ZrTa2NbN4 (Cmmm, orthorhombic), at 3 GPa by DFT-PBEsol -> mean density of states in a window of roughly ±0.2 eV centred on EF 0.381 states/eV per atom
Fe2CoNiB4 (Pm), +1% biaxial strain in the (001) plane by vdW-DF -> mean density of states in a window of roughly ±0.2 eV centred on EF 0.505 states/eV per atom, spin polarisation of the electronic states near the Fermi level -56.78 %, largest local spin magnetic moment μ_spin 0.835 μB
stannite-type Cu2MnSnS4, (110)-plane biaxial strain: +1% by DFT-PBEsol -> mean density of states in a window of roughly ±0.2 eV centred on EF 0.146 states/eV per atom, spin polarisation of the electronic states near the Fermi level 20.57 %, largest local spin magnetic moment μ_spin 4.011 μB, strain energy Es 1.335 meV/atom, half-trace of the in-plane stress tensor (compression negative) 1.197 GPa; vs observed: Cu2MnSnS4 (I-42m): ordered moment 4.28 μB (for Mn, at 2 K, by neutron diffraction, on a single crystal)
CaF2-type CoSi2, under uniaxial strain of +1.5% in the [110] direction by DFT (LDA) -> mean density of states in a window of roughly ±0.2 eV centred on EF 0.333 states/eV per atom, Fermi-surface average of vF 7.568 10⁵ m/s, strain energy Es 1.708 meV/atom, tension-positive uniaxial stress 3.182 GPa
RhCo (Pm-3m, cubic) by DFT-PBE -> mean density of states in a window of roughly ±0.2 eV centred on EF 1.421 states/eV per atom, Fermi-surface average of vF 3.128 10⁵ m/s, spin polarisation of the electronic states near the Fermi level -74.34 %, largest local spin magnetic moment μ_spin 2.101 μB, energy difference ΔE with respect to the P-6m2 phase 119.4 meV/atom
ZrMoGeSi3 (Amm2) by WC -> mean density of states in a window of roughly ±0.2 eV centred on EF 0.401 states/eV per atom
TiS2 (P-3m1, trigonal), (0001)-plane biaxial strain: +1.2% by GFN1-xTB (tight binding) (remark: doubtful: it relaxed to a cell whose proportions differ from the given one's by over 8%) -> mean density of states in a window of roughly ±0.2 eV centred on EF 0.404 states/eV per atom, Fermi-surface average of vF 0.990 10⁵ m/s, strain energy Es 2.148 meV/atom, half-trace of the in-plane stress tensor (compression negative) 1.429 GPa
MnNiP (P-62m, hexagonal), (0001)-plane biaxial strain: -1.2% by DFT (LDA) -> mean density of states in a window of roughly ±0.2 eV centred on EF 0.850 states/eV per atom, spin polarisation of the electronic states near the Fermi level -21.00 %, largest local spin magnetic moment μ_spin 1.810 μB, strain energy Es 3.044 meV/atom, half-trace of the in-plane stress tensor (compression negative) -3.153 GPa
NiAs-type SnCu (P63/mmc, hexagonal), under uniaxial strain of -3% in the [0001] direction by DFT (LDA) -> mean density of states in a window of roughly ±0.2 eV centred on EF 0.301 states/eV per atom, Fermi-surface average of vF 12.16 10⁵ m/s, tension-positive uniaxial stress -5.650 GPa
ordered W0.5Mo0.5N (Pmm2, orthorhombic), under uniaxial strain of -0.75% in the [100] direction by vdW-DF-cx -> mean density of states in a window of roughly ±0.2 eV centred on EF 0.517 states/eV per atom, Fermi-surface average of vF 5.549 10⁵ m/s, strain energy Es 0.989 meV/atom, tension-positive uniaxial stress -4.289 GPa
TiCoSi (P-62m, hexagonal), under uniaxial strain of -1% in the [1-100] direction by DFT-PBEsol -> mean density of states in a window of roughly ±0.2 eV centred on EF 0.702 states/eV per atom, strain energy Es 1.010 meV/atom, tension-positive uniaxial stress -2.603 GPa
Ti2Pd3 (Cmcm, orthorhombic), under +2.4% shear between [010] and [001] by DFT-r2SCAN -> mean density of states in a window of roughly ±0.2 eV centred on EF 0.677 states/eV per atom
SrMnCoAs2 (I-4m2, tetragonal), (001)-plane biaxial strain: -1.6% by DFT (LDA) -> mean density of states in a window of roughly ±0.2 eV centred on EF 0.852 states/eV per atom, spin polarisation of the electronic states near the Fermi level -40.54 %, largest local spin magnetic moment μ_spin 1.595 μB
Hf3Ni3GeSi2 (P-62m), at 12 GPa by DFT-PBEsol -> mean density of states in a window of roughly ±0.2 eV centred on EF 0.442 states/eV per atom
ordered Zr2In0.5Al0.5N (P-6m2, hexagonal), (0001)-plane biaxial strain: +2% by SCAN -> mean density of states in a window of roughly ±0.2 eV centred on EF 0.376 states/eV per atom
1T-NbTe2 (P-3m1) by rev-vdW-DF2 -> mean density of states in a window of roughly ±0.2 eV centred on EF 0.713 states/eV per atom, Fermi-surface average of vF 4.157 10⁵ m/s, Voigt–Reuss–Hill shear modulus 24.46 GPa, Hill Young's modulus EH 60.12 GPa, elastic modulus C11 104.5 GPa, elastic modulus C12 24.49 GPa
YNbSe2Te2 (P-6m2, hexagonal) by DFT (LDA) -> mean density of states in a window of roughly ±0.2 eV centred on EF 0.860 states/eV per atom
Hf2Ta2NbC5 (R-3m, rhombohedral), ε_biax = +2% in the (0001) plane, all other strains zero by optB88-vdW -> mean density of states in a window of roughly ±0.2 eV centred on EF 0.269 states/eV per atom
NbMoNi4Al2 (P4/mmm) by DFT (LDA) -> mean density of states in a window of roughly ±0.2 eV centred on EF 0.604 states/eV per atom
Li3Mg (Fm-3m, cubic) by DFT-PBE -> mean density of states in a window of roughly ±0.2 eV centred on EF 0.538 states/eV per atom, Fermi-surface average of vF 7.352 10⁵ m/s
1T-PtSe2, (0001)-plane biaxial strain: +3% by PBE+D3(BJ) -> mean density of states in a window of roughly ±0.2 eV centred on EF 0.251 states/eV per atom, strain energy Es 20.73 meV/atom, half-trace of the in-plane stress tensor (compression negative) 5.520 GPa
NbMoPt2 (Pm, monoclinic), (001)-plane biaxial strain: +2% by DFT-PBEsol -> mean density of states in a window of roughly ±0.2 eV centred on EF 0.885 states/eV per atom, strain energy Es 15.08 meV/atom, half-trace of the in-plane stress tensor (compression negative) 7.817 GPa
CuCdSb (F-43m) by LDA (VWN) -> mean density of states in a window of roughly ±0.2 eV centred on EF 0.316 states/eV per atom, Fermi-surface average of vF 8.802 10⁵ m/s
In7Bi (P-6m2, hexagonal) by PBE+D3 -> mean density of states in a window of roughly ±0.2 eV centred on EF 0.515 states/eV per atom